Task: estimate the SevenNet-l3i5+D3(BJ) (machine-learned potential) result for 2H-WSe2 in P6_3/mmc (-1% uniaxial strain along [1-100]).
Answer: cell volume per atom 19.9 Å^3/atom
In experiments on unstrained WSe2 (P63/mmc), the volume is 20.15 Å³/atom (diffraction).

Task: estimate the PBEsol result for In1 Nb1 O4 in Cmmm (+2% biaxial strain in the (001) plane, other dimensions held).
Answer: directional harmonic mean hole mass ⟨1/m_h*⟩⁻¹ 1.997 mₑ, ΔE vs. the undeformed cell 10.64 meV atom⁻¹ and average in-plane stress (tensile positive) 7.042 GPa

Q: What does PBE give for LiAlO2 in R-3m (remark: doubtful: the cell is unstable against strain in DFT)?
A: The second-order elastic constant C11 is 275.6 GPa, the second-order elastic constant C12 is 75.50 GPa, the second-order elastic constant C13 is 28.97 GPa, the second-order elastic constant C33 is 411.1 GPa and the second-order elastic constant C44 is -38.17 GPa.

Task: estimate the revPBE result for O3 W1 in Cmcm (-3% uniaxial strain along [100]).
Answer: CBM effective mass 0.36 mₑ
As measured, unstrained O3 W1 (P21/c) has an electron mass of 0.9 m_e (298 K, approximate value).

Q: What does PBEsol give for Ni4 Si10 V1 in R-3m?
A: The cell volume per atom is 13.3 Å^3/atom.

Q: What does r2SCAN give for Ge6 Hf4 Pt7 in Im-3m?
A: The calculated energy band gap is 0.00 eV.

Q: What does PBE give for Al1 Mn2 Nb1 in Fm-3m?
A: The mass density is 7.088 g/cm3, the average distance from each atom to its closest neighbor is 2.595 Å, the lattice parameter a is 5.994 Å and the avg. NN distance at the Nb site (8 neighbors) is 2.595 Å.

Q: What does PBEsol give for Cu2GaScO4 in P-3m1 (on the lattice of Cu2GaAlO4)?
A: The lowest optical phonon frequency at Γ (imaginary shown as negative) is 21.30 1/cm and the relative permittivity ε_r (electronic contribution, averaged over directions) is 6.544.

Task: estimate the PBE+D3(BJ) result for Li1 Na1 Nb1 S2 in P3m1.
Answer: mass density 3.351 g/cm3, average distance from each atom to its closest neighbor 2.498 Å, lattice parameter a 3.400 Å, unit cell dimension c 9.256 Å and S-site bond distance averaged over the first neighbor shell 2.547 Å

Task: estimate the MACE-MPA-0 (machine-learned potential) result for AgZn in P-6m2.
Answer: Debye temperature Θ_D from the average sound velocity 241.5 K
In experiments on AgZn (Pm-3m), the Debye temperature is 217.1 K (polycrystal, calorimetric, adiabatic calorimetry).

Task: estimate the PBE result for Ge1 Si1 Ti1 in F222.
Answer: cell volume per atom 15.1 Å^3/atom

Q: What does SCAN give for Nb2Se5 in I4/mmm (at 6 GPa)?
A: The DOS near E_F (about ±0.2 eV) is 0.653 states/eV per atom.

Task: estimate the PBE result for Ag1 Co1 Ga1 in P3m1 (spins alternating (10-11) planes).
Answer: DOS near E_F (about ±0.4 eV) 0.942 states/eV per atom, maximum local spin moment 1.018 μB and relative energy (reference: run with ferromagnetic initial moments) 61.64 meV per Co atom

Q: What does LDA give for Al1 Ni2 O6 Sb1 in R3?
A: The net magnetic moment μ is 0.00 μ_B/atom.

Q: What does PBEsol give for vacancy-ordered double perovskite K2PtBr6 in Fm-3m?
A: The calculated energy band gap is 0.93 eV.

Task: estimate the PBE result for In2 Mn1 Ni4 Sc1 in R-3m (-1.5% biaxial strain in the (0001) plane).
Answer: lattice parameter a 4.301 Å, unit cell dimension c 21.63 Å, mass density 8.114 g/cm3, average distance from each atom to its closest neighbor 2.626 Å, shortest Ni–X distance (X in the first shell) 2.615 Å and distance from nickel to the furthest atom in its first coordination sphere 3.152 Å